DFT-r2SCAN gives ordered CaSiSb1.5P0.5(101) (C2, no. 5) a surface formation energy of 0.52 J/m^2.
strained cells' levels (r2SCAN, without spin-orbit coupling) predicts that GaInZn2O5 (P6_3/mmc, no. 194) has a CBM deformation potential E_def of 5.4 eV.
DFT-r2SCAN predicts that spinel germanium nitride(311) has a surface formation energy of 2.13 J/m^2.
r2SCAN+D4 gives Ag10Si4O13 (P-1, no. 2) a net magnetic moment μ of 0.00 Bohr magnetons per atom.
rev-vdW-DF2 predicts that boron triiodide (P6_3/m, no. 176) has a ΔHf of -0.01 eV per atom. Experiment gives it a formation enthalpy of -0.123 eV/atom (hydrolysis solution calorimetry).
r2SCAN+rVV10 gives MgZnS2 (Pna21) (temperature: 300) a maximum directional lattice thermal conductivity at 300 K from the Boltzmann transport equation with r2SCAN of 13.57 W/m-K, an isotopically pure average lattice thermal conductivity at 300 K (r2SCAN, BTE) of 13.30 W/m-K, a four-phonon (4ph) share of scattering among the phonons responsible for heat transport at 300 K from the Peierls–Boltzmann equation in r2SCAN of 8.8 %, a Λ50 at 300 K (phonon BTE, r2SCAN) of 194.8 nm, a lattice thermal conductivity along the a axis at 300 K from the Boltzmann transport equation with r2SCAN of 12.38 W/m-K and a κL along b at 300 K (r2SCAN, phonon BTE) of 12.71 W/m-K.
DFT-r2SCAN predicts that Nb3Sr5O13 (P6_3/m, no. 176) has a crystallographic density Dx of 4.31 g/cc, an energy above the lowest-energy combination of other phases of 82 meV/atom and an energy of cohesion of 6.15 eV per atom.
r2SCAN with the gap of HSE06, with independent particles gives sulvanite copper tantalum telluride a largest principal refractive index in the long-wavelength limit of 2.91 and an oscillator energy in the single-oscillator model of refractive index dispersion of 4.3 eV.
DFT-r2SCAN gives AlRhCa (Pbcm, no. 57) an elastic shear modulus of 31 GPa and a modulus of elasticity in tension of 83 GPa.
HSEsol predicts that wurtz-stannite copper zinc silicon sulfide has a ΔHf of -0.73 eV per atom.
DFT-r2SCAN gives BaH2O (Pnma, no. 62) a computed bandgap energy of 4.23 eV.
DFT-r2SCAN gives CuPdHf(112) (I4mm, no. 107) a surface formation energy of 1.96 J/m^2.
r2SCAN with independent particles and HSE06's gap predicts that potassium lanthanum tungstate (C2/m, no. 12) has a V-number of 32.0, a polarization anisotropy of the absorption onset of 0.14 eV, an electronic contribution to the relative permittivity at the independent-particle level of 4.02, a photovoltaic efficiency limit for an absorber thickness of 500 nm of 0.0 % and an abs. coeff. (589 nm) of 0.00 per μm.
DFT-HSE06 gives ordered Sr0.5Ca0.5O2 (C2, no. 5) a computed bandgap energy of 5.10 eV.
r2SCAN+U gives V5MgO12 (P1, no. 1) a compression modulus of 69 GPa.
DFT-r2SCAN predicts that GaAuMg (P-62m, no. 189) has a mean atomic volume of 17.7 A^3/atom. Measurements on GaAuMg (P-62m) find a volume of 17.62 Å³/atom (296 K, diffraction).
r2SCAN+rVV10 predicts that Li2B3O4F3 (P2_12_12_1, no. 19) has an elastic shear modulus of 19 GPa and a modulus of elasticity in tension of 49 GPa.
DFT-r2SCAN predicts that Sr3MgZn3 (Imm2) (spin-orbit: if heavy) has a phonon-limited resistivity along the most conductive direction at 300 K of 32.66 μΩ cm, a resistivity anisotropy ρ_max/ρ_min of 2.79, a phonon-limited resistivity at 77 K from the Ziman formula (r2SCAN, including any spin-orbit correction) of 10.35 μΩ cm, a (1/ρ)(dρ/dT) of the phonon-limited resistivity at 300 K in r2SCAN with any SOC correction of 0.343 % per K, a r2SCAN Drude scattering time τ of electrons at 300 K, including any SOC correction of 7.0 fs and a r²SCAN intraband plasma frequency with spin-orbit coupling correction, if any of 3.82 eV.
r2SCAN, for the best-conducting or the mean polarisation predicts that Co4Mn3Si (R-3m, no. 166) (remark: above a zero of ε1 at 1.38 eV that is too damped to count) has an energy of the first plasmon for the polarisation of highest conductivity or averaged over polarisations of 17.53 eV.
r2SCAN+rVV10 gives Ga2SiS(101) (I-42d, no. 122) a surface formation energy of 0.95 J/m^2.
G0W0@r2SCAN predicts that Mg4CdTe5 (I-4) has a computed G0W0 band gap to which the spectrum is shifted of 3.63 eV and a computed Eg^G₀W₀ of 3.63 eV.
r2SCAN+U predicts that CoSnB2O6 (R-3, no. 148) has a ΔHf of -2.21 eV per atom.
r2SCAN+rVV10 gives BeCu2SiTe4 (I-4, no. 82) (temperature: 300, grain: 20) a maximum directional lattice thermal conductivity at 300 K from the Boltzmann transport equation with r2SCAN of 12.60 W/m-K, an isotopically pure average lattice thermal conductivity at 300 K (r2SCAN, BTE) of 12.95 W/m-K, a four-phonon (4ph) share of scattering among the phonons responsible for heat transport at 300 K from the Peierls–Boltzmann equation in r2SCAN of 13.1 %, a Λ50 at 300 K (phonon BTE, r2SCAN) of 176.0 nm, a lattice thermal conductivity along the a axis at 300 K from the Boltzmann transport equation with r2SCAN of 12.60 W/m-K and a κL along b at 300 K (r2SCAN, phonon BTE) of 12.60 W/m-K.
DFT-r2SCAN predicts that Mn6ScSi6(10-11) (P6/mmm, no. 191) has a surface formation energy of 2.00 J/m^2.
DFT-r2SCAN gives monoclinic bismuth iron molybdate a ΔHf of -1.78 eV per atom.
DFT-r2SCAN predicts that the (110) surface of AgAlSiTe4 (I-4) (remark: may be polar) has a surface formation energy of 0.46 J/m^2.
DFT-r2SCAN gives Mg7SiN6 (Ibam, no. 72) a mean atomic volume of 11.3 A^3/atom.
r2SCANh, of the electrons alone, at long wavelengths gives barium metaniobate (Pmma, no. 51) a birefringence of 0.270 and an index of refraction (n) of 2.220.
DFT-r2SCAN gives Ni4TaP2(201) (P4_2/mnm, no. 136) (treated as non-magnetic) a vacuum work function of 4.70 eV.
DFT-r2SCAN predicts that NiNb3 (Pm-3n, no. 223) has a crystallographic density Dx of 8.60 g/cc, an energy above the lowest-energy combination of other phases of 59 meV/atom, an energy of cohesion of 6.05 eV per atom and a D(EF) of 0.95 per eV per atom.
Meep, on r2SCAN+rVV10 gives zinc-blende GaBi (F-43m) (gap: HSE06, wavelength: 322, period: 100, width: 30, height: 150) an extinction ratio of the wire-grid polarizer at 322 nm of 37.8 dB and a wire grid polariser transmission at 322 nm of 63 %.
DFT-r2SCAN gives Nb4ZrC4 (I4/m, no. 87) an elastic shear modulus of 146 GPa and a modulus of elasticity in tension of 361 GPa.